First-principles data

Q: What does DFT (r2SCAN) give for the (010) surface of CoPtSi2 (Pmc21) (5.9 Å film)?
A: The surface energy is 2.2 J/m2.

Q: What does hybrid DFT (HSE06) give for the Sc2YN3 (0 1 0) surface (Immm, #71) (film thickness 4.7 Å)?
A: The calculated band gap is 1.6 eV.

Task: estimate the DFT-PBE result for the (11-20) face of calcium hydride chloride (CaHCl) (P6_3/mmc, #194) (film thickness 3.8 Å).
Answer: ionization potential 5.6 eV

Task: estimate the DFT-PBEsol result for the (010) surface of Ta2W3Mo (Cmm2) (6.8 Å film).
Answer: surface energy 3.2 J/m2

Q: What does RPBE give for Sn3Fe6SiGe2 (P3m1, #156) (remark: doubtful: it includes the strain energy of another functional's geometry)?
A: The formation energy is 0.1 eV/atom.

Task: estimate the PBE+U result for KRb3NiHgO4 (Amm2).
Answer: magnetic moment 0.2 μB/atom

Q: What does PW91 give for the zinc blende indium antimonide (1 1 0) surface (film thickness 4.7 Å) (remark: doubtful: it includes the strain energy of another functional's geometry)?
A: The surface energy is 0.3 J/m2.

In experiments on AgBr (Fm-3m), the volume is 24.07 Å³/atom (diffraction).
Task: estimate the r2SCAN+D3(BJ) result for zinc blende silver bromide.
Answer: volume 30 Å³/atom